- CaMgAu (Pnma): r²SCAN atomic volume 23.5 Å^3/atom
- dilithium tungstate (I-42m): r²SCAN atomic volume 13.3 Å^3/atom [lab value: Li2WO4 (C2/c): volume = 10.36 Å³/atom (diffraction)]
- ClF4H4K (R3): r2SCAN+rVV10 atomic volume 14.8 Å^3/atom
- ClLuO3Zr (P4/nmm): optB86b-vdW atomic volume 14.0 Å^3/atom
- ClGaTe (Pnnm): r2SCAN+D4 atomic volume 29.0 Å^3/atom [lab value: volume = 28.80 Å³/atom (diffraction)]
- AlSi2Sr (P-3m1): r²SCAN atomic volume 22.9 Å^3/atom
- C15 Laves phase BaPd2 (Fd-3m): r²SCAN atomic volume 21.4 Å^3/atom
- double perovskite Ba2BiO6Y: r2SCAN+rVV10 atomic volume 15.8 Å^3/atom [lab value: volume = 15.73 Å³/atom (diffraction)]